DFT results

When AlFe₄VSi₂ (space group R3̄m) ((101̄0)-plane biaxial strain: -1.5%) is calculated with SevenNet-l3i5 (machine-learned potential), the volume is 11 Å³ per atom.

We ran r2SCAN on ordered HgSe₀.₅Te₀.₅ (space group P3m1) (+2.25% strain along the [11̄00] axis, no transverse cell relaxation) (remark: without LO-TO splitting) and found that its top optical phonon is 163 cm⁻¹.

When Mn3Ir (L12 (AuCu3 type), Pm-3m) is measured, the band gap is 0 eV (metallic, no gap). We ran HSE06 on Mn3Ir (space group Pm-3n) (remark: not the ground state) and found that its theoretical band gap is 0.0 eV.

We ran r2SCAN on CaH₂ (space group Fm3̄m) and found that its shear modulus (Hill average) is 34.20 GPa, its Young's modulus (Hill average) is 82.16 GPa, its elastic constant C11 is 99.37 GPa, its elastic constant C12 is 19.02 GPa, its elastic constant C44 is 30.71 GPa and its highest zone-centre vibration of the computed cell is 1129 cm⁻¹.

When V₄N₃ (space group I4/mmm) is calculated with r2SCAN, the energy of formation is -1.1 eV per atom.

We ran r2SCAN+SOC on AgCdCaBa (space group Amm2) and found that its energy of formation is -0.3 eV per atom.

We ran MACE-MPA-0 (machine-learned potential) on PdYLiSi (space group F4̄3m) and found that its lowest optical phonon at the zone centre (negative if imaginary) is 124.7 cm⁻¹.

We ran HSE06 on ZnVCaF₆ (space group P312) ((0001)-plane biaxial strain: +2.4%) and found that its largest spin moment on one atom is 2.459 μB, its energy relative to the unstrained cell is 4.791 meV/atom and its mean in-plane stress, positive in tension is 2.398 GPa.

We ran HSE06 on Cu₄Pd₃Zn (space group Im3̄m) and found that its volume is 13 Å³ per atom.

When Ca₆S₅Se (space group C2/m) (under 2 GPa pressure) is calculated with PBEsol, the static permittivity is 11.

When NiMg₅ (space group P4/mmm) is calculated with PBEsol, the energy of formation is 0.0 eV per atom.

When Li3BaSr2P3 (space group R32) is calculated with GAM (remark: doubtful), the mean electronic relative permittivity is 9.656 and the long-wavelength refractive index (mean over directions) is 3.107.

We ran PBEsol on SrMg2PtCd (space group I4mm) and found that its bulk modulus is 49 GPa.

We ran LDA on Sn₂Co (space group I4/mcm) (-3% strain applied along the [110] axis) and found that its density of states within about 0.2 eV of the Fermi level is 0.522 states/eV per atom, its energy relative to the unstrained cell is 9.996 meV/atom and its uniaxial stress, positive in tension is -6.014 GPa.

In the lab, CrB2 (P6/mmm) shows a volume of 7.82 Å³/atom (diffraction). We ran SevenNet-l3i5 (machine-learned potential) on CrB₂ (space group P6₃/mmc) and found that its volume is 8 Å³ per atom.

When YRu2GeP (space group I4mm) is calculated with HSE12s, the density of states within about 0.2 eV of the Fermi level is 0.279 states/eV per atom.

We ran PBEsol on Hf₃MgN₄ (space group Pm3̄m) and found that its energy of formation is -1.8 eV per atom.

When AlSb (space group P6₃/mmc) ((0001)-plane biaxial strain: +1%) is calculated with LDA, the lowest optical phonon at the zone centre (negative if imaginary) is 106.9 cm⁻¹.

In experiments on LiZnPO4 (Cc), the volume is 12.02 Å³/atom (diffraction). We ran MACE-MPA-0 (machine-learned potential) on LiZnPO4 (space group I-4) and found that its volume is 12 Å³ per atom.

We ran PBEsol on Al₅CuMoNb (space group Pmm2) and found that its density of states within about 0.2 eV of the Fermi level is 0.333 states/eV per atom, its shear modulus (Hill average) is 98.46 GPa, its Young's modulus (Hill average) is 240.7 GPa, its Poisson's ratio (Hill average) is 0.222, its longitudinal speed of sound in a polycrystal is 7.128 km/s and its transverse speed of sound in a polycrystal is 4.260 km/s.

When Ba2SrNa (space group F-43m) (on the lattice of Ba2SrCa) is calculated with HSE06, the density of states within about 0.2 eV of the Fermi level is 1.244 states/eV per atom.

When AlCoRuTa (space group P4mm) is calculated with HSE06, the density of states within about 0.2 eV of the Fermi level is 0.330 states/eV per atom and the mean Fermi velocity is 4.420 10⁵ m/s.

We ran r2SCAN on Zn₂Rh₃Sb (space group P3̄m1) and found that its volume is 15 Å³ per atom.

We ran MACE-MPA-0 (machine-learned potential) on AgIn3As2S2 (space group P-4m2) (at 3 GPa) and found that its lowest optical phonon at the zone centre (negative if imaginary) is 38.85 cm⁻¹.